## Bi1 Cu1 Li2 (Cmcm)
PET-MAD-S 1.6 (machine-learned potential) results
mean atomic volume: 19.9 Å3/atom

## Au2 Ge1 Hg1 Te4 (I-42m)
TPSS results
remark: doubtful: it includes the strain energy of another functional's geometry
formation enthalpy: 0.01 eV per atom

## Ca1 In2 O6 Sn1 (R3), biaxially strained by +0.75% in the (10-10) plane
r2SCAN results
mean atomic volume: 13.1 Å3/atom

## Ag1 In1 Mn1 Te3 (P1)
PBEsol results
formation enthalpy: -0.12 eV per atom

## Al2 As4 Sr3 (C2/c), +1.5% biaxial strain parallel to (100), zero out-of-plane strain
PET-OMat-S (machine-learned potential) results
strain-induced change in total energy: 3.955 meV/atom
average of the two in-plane principal stresses (tension taken as positive): 1.485 GPa

## Ag1 Cu3 Ti2 (P-6m2)
EAM (force field) results
transverse sound velocity vt of the polycrystalline aggregate: 2.128 km s⁻¹
θD^el: 288.3 K

## chalcopyrite zinc germanium nitride
r2SCAN results
mean atomic volume: 11.4 Å3/atom
observed: ZnGeN2 (Pna21): volume = 11.40 Å³/atom (diffraction)

## Al1 Mn1 Te1 (F-43m)
PBEsol+DMFT results
remark: not the ground state
maximum dynamically screened moment of a d shell in the paramagnetic state: 3.599 μ_B
maximum instantaneous local moment of a d shell: 3.700 μ_B

## cinnabar-type mercury selenide, biaxially strained by +3% in the (11-20) plane
DD-r2SCANH results
calculated energy gap: 1.76 eV
observed: unstrained HgSe (F-43m): band gap = 0.0 eV (zero-gap material)

## Al1 Au1 Cu1 Zr1 (F-43m)
r2SCAN results
mean atomic volume: 16.6 Å3/atom

## CaMo2O4 (I41/amd), +2.4% uniaxial strain along [100]
r2SCAN results
mean atomic volume: 12.1 Å3/atom

## cadmium telluride, -0.5% strain applied along the [111] axis
rMS-RPBEl results
strain-induced change in total energy: 0.210 meV/atom
stress along the uniaxial loading direction (positive for tension): -0.246 GPa

## Au1 Ni2 Pt3 (P4/mmm), at 2.5 GPa
SevenNet-0 (machine-learned potential) results
mean atomic volume: 14.5 Å3/atom

## K1 Sc1 Te2 (P6_3/mmc)
BEEF-vdW results
mean atomic volume: 33.8 Å3/atom

## hafnium ditelluride (P6_3mc), at 3 GPa
r2SCAN results
calculated energy gap: 0.00 eV

## Au2 Pd2 Zn1 (I4/mmm)
PBEsol results
elastic constant C33: 204.7 GPa
elastic constant C44: 74.16 GPa
νH: 0.379
vL (polycrystal): 4.032 km s⁻¹
transverse sound velocity vt of the polycrystalline aggregate: 1.778 km s⁻¹
θD^el: 241.4 K

## Ti4ZnInO2 (P-6m2)
HSE06 results
elastic constant C33: 262.6 GPa
elastic constant C44: 87.57 GPa
νH: 0.271
vL (polycrystal): 6.526 km s⁻¹
transverse sound velocity vt of the polycrystalline aggregate: 3.661 km s⁻¹
θD^el: 509.8 K

## Al1 Cd1 Ga1 S1 Se3 (P1), +2% biaxial strain parallel to (001), zero out-of-plane strain
r2SCAN results
strain-induced change in total energy: 5.007 meV/atom
average of the two in-plane principal stresses (tension taken as positive): 1.525 GPa

## zincblende beryllium sulfide (F-43m), biaxially strained by -1.5% in the (110) plane
DSH results
calculated energy gap: 4.43 eV
observed: unstrained BeS (F-43m): band gap = 5.5 eV

## Al2 B2 N1 P3 (C2)
MS1 results
mean atomic volume: 13.3 Å3/atom

## Cd1 In4 P4 Se1 (R3m)
r2SCAN results
remark: without LO-TO splitting
highest-frequency Γ mode without LO–TO splitting: 327 cm-1

## Y2N (R-3m)
PBEsol results
lowest q = 0 optical phonon frequency ν_opt (minus sign if imaginary): 138.9 cm-1

## Sn6 Ta1 V5 (Immm)
PET-MAD-S 1.6 (machine-learned potential) results
formation enthalpy: -0.05 eV per atom

## Ag1 Mg4 Zr1 (P4/mmm)
HSE06 results
formation enthalpy: -0.07 eV per atom